Compound & Symmetry & Case & Method & Remark & Result & expt. \\
\hline
C6H10N22O4 & P-1 & - & PET-OMAD-S+D3(BJ) (machine-learned potential) & without LO-TO splitting & top zone-centre optical mode 3431 cm-1 & highest zone-centre phonon 3417 cm⁻¹ (infrared) \\
LiZnGe & P6$_3$/mmc, hexagonal & - & PBEsol & - & V/N 16 Å^3/atom & LiZnGe (P-6m2): volume 16.49 Å³/atom (diffraction) \\
In$_2$Ga$_2$GeO$_8$ & C2/m, monoclinic & - & PBEsol+D3 & - & computed minimum direct band gap 1.422 eV & - \\
BeZnTe2 & P-4m2 & +1.5% biaxial strain in the (001) plane & PBEsol & without LO-TO splitting & top zone-centre optical mode 459 cm-1 & - \\
MgCo2AsP & Cm & - & HSE06 & - & computed band-gap energy 0.0 eV & - \\
Ga$_3$AlNAs$_3$ & P3m1, trigonal & - & BLYP & - & electronic density of states near the Fermi level (within about 0.2 eV) 0.092 states/eV per atom & - \\
Nb$_2$Al & I4/mmm, tetragonal & at the lattice parameters of Nb$_2$In & PBEsol & - & electronic density of states near the Fermi level (within about 0.2 eV) 1.089 states/eV per atom; mean carrier speed at the Fermi energy 2.886 10⁵ m/s; Voigt–Reuss–Hill shear modulus 40.44 GPa; VRH Young's modulus 106.3 GPa; single-crystal elastic constant C11 147.6 GPa; single-crystal elastic constant C12 114.6 GPa & - \\
Rb$_2$MnFeC$_6$N$_6$ & Fm-3m, cubic & +1% uniaxial deformation along [111] & HSE06 & - & net spin moment 0.1 μ_B/atom & - \\
BeZn$_3$Te$_4$ & P-4m2, tetragonal & - & EV93 & - & computed band-gap energy 2.2 eV & - \\
Na$_3$CrO$_8$ & I-42m, tetragonal & - & r2SCAN & - & net spin moment 0.1 μ_B/atom & - \\
BaAgAlF$_6$ & P312, trigonal & external pressure of 1.5 GPa & r2SCAN & - & V/N 16 Å^3/atom & - \\
Cu$_3$IrIn$_8$ & Pm-3m, cubic & external pressure of 4.5 GPa & HISS & doubtful & electronic density of states near the Fermi level (within about 0.4 eV) 0.339 states/eV per atom & - \\